{"formula": "Ag2ZnSnTe4", "sg": "I-42m", "xc": "PBEsol+D3(BJ)", "calculated gap between filled and empty levels [eV]": 0.000}
{"formula": "Pd3Au2In2Sn", "sg": "R3m", "case": "(11-20) slab, film thickness 8.8 Å", "xc": "PBEsol", "mean distance to the nearest neighbour [Å]": 2.658, "distance between the film's outermost nuclei [Å]": 7.950, "shortest distance between two atoms [Å]": 2.572}
{"formula": "HfTa3C2As2", "sg": "P3m1", "case": "(11-20) slab, film thickness 5.0 Å", "xc": "PBEsol", "surface energy [J/m²]": 2.5}
{"formula": "Y2VAsO8", "sg": "I-4m2", "xc": "revTPSS", "electron effective mass [electron masses]": 2.25}
{"formula": "CsSiP2O7F", "sg": "P21", "case": "point defect Sb_P (site 2 of 2), 1/8 substitution", "xc": "LDA", "remark": "doubtful: it includes the strain energy of another functional's geometry", "substitution energy [eV]": 5.7}
{"formula": "SrCaGe", "sg": "F-43m", "case": "(110) slab, film thickness 10.4 Å", "xc": "r2SCAN", "ionization energy [eV]": 3.1}
{"formula": "InAl3P2As2", "sg": "Cm", "case": "point defect O_P (next to 3 Al and 1 In), 1/8 substitution", "xc": "HSE06", "remark": "doubtful: a label or description may not fit the structure that was computed", "mean distance from the doped site to its 4 nearest neighbours [Å]": 2.230}
{"formula": "Rh4NiIn5", "sg": "P4/mmm", "xc": "HSE06", "remark": "doubtful: it includes the strain energy of another functional's geometry", "formation energy [eV per atom]": -0.6}
{"formula": "Rb2TaSCl5", "sg": "I4mm", "case": "point defect As_S, 1/4 substitution", "xc": "HSE06", "remark": "doubtful", "calculated widest gap near the Fermi level [eV]": 1.093}
{"formula": "Co8Fe5RuNi2", "sg": "Fmm2", "xc": "HSE06", "remark": "doubtful: it includes the strain energy of another functional's geometry", "formation energy [eV per atom]": 0.0}
{"formula": "cubic yttrium sesquioxide", "case": "point defect Pb_Y (site 1 of 2), 1/16 substitution", "xc": "r2SCAN", "lattice constant a [Å]": 10.64, "mean distance from the doped site to its 6 nearest neighbours [Å]": 2.372, "change in volume per atom [%]": 0.771}
{"formula": "ZrBrCl", "sg": "R3m", "case": "sheet, 2 layers", "xc": "r2SCAN", "remark": "doubtful", "electron affinity [eV]": 3.4}
{"formula": "chalcopyrite AgInSe2", "sg": "I-42d", "case": "Mo substituting for In, 1 in 8", "xc": "PBEsol", "substitution energy [eV]": 2.4}
{"formula": "Mn2RuSn", "sg": "F-43m", "case": "(110) slab, film thickness 4.3 Å", "xc": "r2SCAN", "work function [eV]": 4.3}
{"formula": "TaW3", "sg": "Immm", "case": "(010) slab, film thickness 9.0 Å", "xc": "r2SCAN", "density of states within about 0.2 eV of the Fermi level [states/eV per atom]": 0.644}
{"formula": "PtPd9Sn2", "sg": "P4/mmm", "case": "Pb substituting for Sn, 1 in 8", "xc": "r2SCAN", "density of states within about 0.4 eV of the Fermi level [states/eV per atom]": 0.854}
{"formula": "quartz (silicon(IV) oxide)", "sg": "P3121", "case": "point defect Cu_i^×, in the oxygen-rich limit, using a cell of 27 atoms", "xc": "r2SCAN+D4", "remark": "doubtful: it includes the strain energy of another functional's geometry", "formation energy [eV]": 4.6}
{"formula": "Nb3MoAl2C2", "sg": "P3m1", "case": "vanadium atom occupying a niobium lattice site (site 1 of 3), 1/12 substitution", "xc": "r2SCAN", "density of states within about 0.4 eV of the Fermi level [states/eV per atom]": 0.390}
{"formula": "Rb2KVOF5", "sg": "I4mm", "case": "point defect Na_Rb, 1/6 substitution", "xc": "PBEsol", "remark": "doubtful: the result may have an error that comes from the set-up or the analysis", "mean distance from the doped site to its 12 nearest neighbours [Å]": 3.023}
{"formula": "ScInN2", "sg": "C2/c", "case": "neutral N interstitial, 32-atom cell", "xc": "PBEsol", "net spin moment of the cell [μB]": 1, "largest spin moment on one atom [μB]": 0.162}
{"formula": "CuZn2WO6", "sg": "P1", "case": "neutral O vacancy (site 1 of 6), 30-atom cell", "xc": "PBE0", "net spin moment of the cell [μB]": 1, "largest spin moment on one atom [μB]": 0.755}
{"formula": "Zr3TiSeTe7", "sg": "P3m1", "case": "I substituting for Te (site 6 of 7), 1 in 21", "xc": "LDA", "remark": "doubtful: it includes the strain energy of another functional's geometry", "substitution energy [eV]": -0.6}
{"formula": "Y2ZnIn", "sg": "P4/mmm", "case": "(110) surface, 10.1 Å film", "xc": "PBEsol", "surface energy [J/m²]": 1.1}
{"formula": "SrGaSb", "sg": "Pnma", "xc": "PBEsol", "formation energy [eV per atom]": -0.7}
{"formula": "wolframite-type nickel(II) molybdate", "sg": "P2/c", "case": "point defect C_O (next to 2 Mo and 1 Ni), 1/32 substitution", "xc": "r2SCANh", "remark": "not the ground state", "calculated widest gap near the Fermi level [eV]": 1.534, "calculated gap between filled and empty levels [eV]": 1.534, "net spin moment of the cell [μB]": 16, "largest spin moment on one atom [μB]": 1.716, "experiment": "undoped NiMoO4 (P2/c): band gap = 1.7 eV (polycrystal, 295 K, optical reflectance edge)"}
{"formula": "MoAs", "sg": "P3m1", "xc": "PBEsol", "density of states within about 0.4 eV of the Fermi level [states/eV per atom]": 0.471}
{"formula": "Cu2SnS3 (dicopper tin trisulfide)", "sg": "Cmc21", "case": "(100) slab, film thickness 11.4 Å", "xc": "LDA", "remark": "doubtful: it includes the strain energy of another functional's geometry", "surface energy [J/m²]": 0.4}
{"formula": "CuZn15", "sg": "P-6m2", "case": "point defect Sn_Zn (site 1 of 5), 1/45 substitution", "xc": "r2SCAN", "density of states within about 0.4 eV of the Fermi level [states/eV per atom]": 0.200}
{"formula": "Mg4Cd4Se5Te3", "sg": "Pm", "xc": "r2SCAN", "lattice constant a [Å]": 7.603, "lattice constant b [Å]": 4.404, "lattice constant c [Å]": 14.34}
{"formula": "ceria (ceric oxide)", "case": "(111) slab, film thickness 12.5 Å", "xc": "HSE06", "calculated band gap [eV]": 3.6, "experiment": "bulk CeO2 (fluorite, Fm-3m): band gap = 3.2 eV (single crystal, UV-visible absorption)"}
{"formula": "MnIr4Ga3", "sg": "I4/mmm", "case": "Fe substituting for Mn, 1 in 4", "xc": "PBEsol", "density of states within about 0.4 eV of the Fermi level [states/eV per atom]": 0.408, "spin polarisation near the Fermi level [%]": 7.17, "net spin moment of the cell [μB]": 17.86, "largest spin moment on one atom [μB]": 3.598}
{"formula": "BaB2PbO6", "sg": "R-3", "case": "point defect H_O, 1/24 substitution", "xc": "HSE06", "lattice constant a [Å]": 5.126, "lattice constant c [Å]": 18.18, "mean distance from the doped site to its nearest neighbour [Å]": 1.244, "change in volume per atom [%]": 0.767}